{"formula": "MgB2O4", "sg": "C2/c", "xc": "r2SCAN", "average volume per atom [Å^3/atom]": 7.8}
{"formula": "NdCuOTe", "sg": "#129", "xc": "r2SCAN", "average volume per atom [Å^3/atom]": 19.9}
{"formula": "cubic cesium calcium tribromide", "xc": "r2SCAN+rVV10", "average volume per atom [Å^3/atom]": 36.2}
{"formula": "SrB₄S₇", "sg": "#31", "xc": "r2SCAN", "average volume per atom [Å^3/atom]": 16.2}
{"formula": "8H-zinc monosulfide", "xc": "r2SCAN", "average volume per atom [Å^3/atom]": 19.6, "experiment": "volume = 19.71 Å³/atom (8-layer polytype, diffraction)"}
{"formula": "NaBH₄ (sodium tetrahydridoborate)", "sg": "#137", "xc": "r2SCAN", "average volume per atom [Å^3/atom]": 8.9}
{"formula": "Ca₂BiScO₆", "sg": "#14", "xc": "r2SCAN", "average volume per atom [Å^3/atom]": 12.8}
{"formula": "Zn₂AlCr₃S₈", "sg": "#166", "xc": "r2SCAN", "average volume per atom [Å^3/atom]": 17.9}
{"formula": "Tl₃FeCl₅", "sg": "#97", "xc": "r2SCAN+U+rVV10", "average volume per atom [Å^3/atom]": 27.5, "experiment": "Tl3FeCl5 (I4/mcm): volume = 28.89 Å³/atom (diffraction)"}
{"formula": "PtAuF₆", "sg": "#2", "xc": "r2SCAN", "average volume per atom [Å^3/atom]": 14.0}
{"formula": "Nb₄B₃C₂", "sg": "#63", "xc": "r2SCAN", "average volume per atom [Å^3/atom]": 10.6, "experiment": "volume = 10.55 Å³/atom (diffraction)"}
{"formula": "CaPd₃O₄", "sg": "#223", "xc": "r2SCAN", "average volume per atom [Å^3/atom]": 11.9, "experiment": "volume = 11.86 Å³/atom (diffraction)"}
{"formula": "BaNb₇O₉", "sg": "#123", "xc": "r2SCAN", "average volume per atom [Å^3/atom]": 12.9, "experiment": "volume = 12.86 Å³/atom (diffraction)"}
{"formula": "In₂GaAs₃", "sg": "#119", "xc": "r2SCAN+rVV10", "average volume per atom [Å^3/atom]": 26.2}
{"formula": "VP2O7", "sg": "P21", "xc": "r2SCAN+U", "average volume per atom [Å^3/atom]": 12.6, "experiment": "volume = 12.38 Å³/atom (diffraction)"}
{"formula": "Tl₃AsSe₃ (thallium arsenic selenide)", "sg": "#160", "xc": "r2SCAN+rVV10", "average volume per atom [Å^3/atom]": 28.8, "experiment": "volume = 28.50 Å³/atom (diffraction)"}
{"formula": "Y(SeO₄)F", "sg": "#12", "xc": "r2SCAN", "average volume per atom [Å^3/atom]": 14.7}
{"formula": "Na2Al(OH)4Cl", "sg": "P4/nmm", "xc": "r2SCAN", "average volume per atom [Å^3/atom]": 11.8}
{"formula": "CsCoCl₃ (cesium trichlorocobaltate(II))", "sg": "#194", "xc": "r2SCAN+U+rVV10", "average volume per atom [Å^3/atom]": 26.4, "experiment": "volume = 27.09 Å³/atom (diffraction)"}
{"formula": "AgBiOTe", "sg": "#129", "xc": "r2SCAN", "average volume per atom [Å^3/atom]": 21.2}
{"formula": "Zn₃CrN₄", "sg": "#31", "xc": "r2SCAN", "average volume per atom [Å^3/atom]": 11.3}
{"formula": "tetragonal strontium magnesium tungstate", "xc": "r2SCAN", "average volume per atom [Å^3/atom]": 12.4}
{"formula": "ordered Hf₀.₈₇₅Ti₀.₁₂₅O₂", "sg": "#2", "xc": "r2SCAN", "average volume per atom [Å^3/atom]": 11.3}
{"formula": "NiAs-type TiSe", "sg": "P63/mmc", "xc": "r2SCAN", "average volume per atom [Å^3/atom]": 18.1, "experiment": "volume = 17.06 Å³/atom (diffraction)"}
{"formula": "ZnGeP2", "sg": "P-4m2", "xc": "r2SCAN", "average volume per atom [Å^3/atom]": 19.9, "experiment": "ZnGeP2 (I-42d): volume = 20.05 Å³/atom (diffraction)"}
{"formula": "CaSnTe₂", "sg": "#123", "xc": "r2SCAN+rVV10", "average volume per atom [Å^3/atom]": 32.0}
{"formula": "LaMgAuP₂", "sg": "#156", "xc": "r2SCAN", "average volume per atom [Å^3/atom]": 21.8}
{"formula": "HfSeS", "sg": "#156", "xc": "r2SCAN+rVV10", "average volume per atom [Å^3/atom]": 23.8}
{"formula": "RbCoF₃ (rubidium cobalt trifluoride)", "sg": "#221", "xc": "r2SCAN+U", "average volume per atom [Å^3/atom]": 14.0}
{"formula": "Ba₃CdTa₂O₉ (barium cadmium tantalate)", "sg": "#164", "xc": "r2SCAN", "average volume per atom [Å^3/atom]": 14.6}
{"formula": "CdSO₄·H₂O", "sg": "#14", "xc": "r2SCAN", "average volume per atom [Å^3/atom]": 10.9}
{"formula": "NaAlW₂O₈ (sodium aluminum double tungstate)", "sg": "#15", "xc": "r2SCAN", "average volume per atom [Å^3/atom]": 14.0}